Simulation summary

WAg$_3$ (Pm$\bar{3}$m) by rev-vdW-DF2 → near-Fermi-level density of states (DOS, window half-width ≈ 0.2 eV) 2.122 states/eV per atom, ⟨v$_F$⟩ 1.811 10⁵ m/s
W$_2$RuCo$_3$ (R$\bar{3}$m) by DFT (PBEsol) → near-Fermi-level density of states (DOS, window half-width ≈ 0.2 eV) 1.533 states/eV per atom, spin polarization around the Fermi energy -5.04 %
AlSb (R-3m), at 2 GPa by TPSS → near-Fermi-level density of states (DOS, window half-width ≈ 0.2 eV) 0.517 states/eV per atom, ⟨v$_F$⟩ 13.83 10⁵ m/s
Ta2WCo5 (Pmmm), at 12 GPa by rMS-RPBEl → near-Fermi-level density of states (DOS, window half-width ≈ 0.2 eV) 0.818 states/eV per atom
NbCu$_2$Al (P4/mmm) by DFT (PBEsol) (remark: doubtful) → near-Fermi-level density of states (DOS, window half-width ≈ 0.2 eV) 0.538 states/eV per atom, ⟨v$_F$⟩ 5.412 10⁵ m/s
NbRu$_4$Al$_3$ (Cmmm), (100) biaxial strain, ε = +0.8% by DFT (PBEsol) → near-Fermi-level density of states (DOS, window half-width ≈ 0.2 eV) 0.485 states/eV per atom, E$_{strain}$ 2.373 meV atom⁻¹, average in-plane stress (tensile positive) 3.376 GPa
α′-Ag$_3$In by DFT (r2SCAN) → near-Fermi-level density of states (DOS, window half-width ≈ 0.2 eV) 0.290 states/eV per atom, ⟨v$_F$⟩ 12.69 10⁵ m/s, Hill-averaged shear modulus G$_H$ 23.11 GPa, Hill-averaged Young's modulus 63.96 GPa, second-order elastic constant C$_{11}$ 104.5 GPa, second-order elastic constant C$_{12}$ 85.17 GPa [experimental value: Ag3In (alloy, P63/mmc): Young's modulus 82.3 GPa (303 K, nanoindentation)]
Zr$_4$GaSiC$_2$ (P$\bar{6}$m2), (10$\bar{1}$0) biaxial strain, ε = -1.2% by DFT (PBEsol) → near-Fermi-level density of states (DOS, window half-width ≈ 0.2 eV) 0.344 states/eV per atom, E$_{strain}$ 4.503 meV atom⁻¹, average in-plane stress (tensile positive) -3.728 GPa
beta-CoGa, under an applied pressure of 5 GPa by r2SCAN+SOC → near-Fermi-level density of states (DOS, window half-width ≈ 0.2 eV) 0.591 states/eV per atom, ⟨v$_F$⟩ 2.724 10⁵ m/s
SrYMg$_4$Pt$_2$ (Amm2), uniaxial strain ∥ [100]: +2%, transverse dimensions constant by hybrid DFT (HSE06) → near-Fermi-level density of states (DOS, window half-width ≈ 0.2 eV) 0.445 states/eV per atom
AgInSn (F$\bar{4}$3m) by M06-SX → near-Fermi-level density of states (DOS, window half-width ≈ 0.2 eV) 0.274 states/eV per atom, ⟨v$_F$⟩ 10.87 10⁵ m/s
PbSnZn$_2$Se$_4$ (R3m) by DFT (PBEsol) → near-Fermi-level density of states (DOS, window half-width ≈ 0.2 eV) 0.104 states/eV per atom